{"formula": "HfZr3Se8", "sg": "R-3m", "case": "+5.4% shear strain between [0001] and [1-100]", "xc": "WC", "density of states within about 0.4 eV of the Fermi level [states/eV per atom]": 0.404}
{"formula": "SrZr₃O₆", "sg": "R32", "case": "at 5 GPa", "xc": "PBEsol", "lattice constant a [Å]": 5.885, "lattice constant c [Å]": 12.63, "density [g/cm³]": 6.014, "mean distance to the nearest neighbour [Å]": 2.091, "shortest distance from O to its first shell of neighbours [Å]": 2.031, "longest distance from O to its first shell of neighbours [Å]": 2.226}
{"formula": "W₂CuAl₅", "sg": "P4/mmm", "case": "-0.8% uniaxial strain along [100]", "xc": "r2SCAN", "calculated band gap [eV]": 0.00}
{"formula": "Rb₃K₂Fe₃O₆", "sg": "I-42d", "xc": "PBE+U", "energy of formation [eV/atom]": -1.58}
{"formula": "CoNi₄Si₁₀", "sg": "Immm", "case": "+3% uniaxial strain along [001]", "xc": "r2SCAN", "density of states within about 0.4 eV of the Fermi level [states/eV per atom]": 0.212}
{"formula": "TiTaNb₂N₄", "sg": "P4/mmm", "xc": "PW91", "density of states within about 0.2 eV of the Fermi level [states/eV per atom]": 0.451}
{"formula": "AuCu3-type YTl₃", "xc": "r2SCAN", "lattice constant a [Å]": 4.733, "density [g/cm³]": 10.99, "mean distance to the nearest neighbour [Å]": 3.347, "expt.": "a = 4.678 Å (experimental value quoted from Havinga et al. 1970)"}
{"formula": "RuCoNiSi₆", "sg": "Imm2", "xc": "r2SCAN", "remark": "doubtful: it includes the strain energy of another functional's geometry", "energy of formation [eV/atom]": -0.38}
{"formula": "Hg₃SSe₂", "sg": "P-3m1", "xc": "AM05", "calculated band gap [eV]": 0.00}
{"formula": "wurtzite AlAs", "case": "+3% biaxial strain in the (0001) plane", "xc": "PBEsol", "lattice constant a [Å]": 4.128, "lattice constant c [Å]": 6.496, "density [g/cm³]": 3.530, "mean distance to the nearest neighbour [Å]": 2.475, "shortest distance from Al to its first shell of neighbours [Å]": 2.475, "longest distance from Al to its first shell of neighbours [Å]": 2.506, "expt.": "unstrained AlAs (phase not stated): density 3760 kg/m³ (4 K)"}
{"formula": "half-Heusler ZrCoBi", "xc": "PBEsol", "hole mass (harmonic mean over directions) [m_e]": 1.189}
{"formula": "YGe₂TaO₆", "sg": "Fm-3m", "xc": "PBE", "mean electron mass [m_e]": 0.29}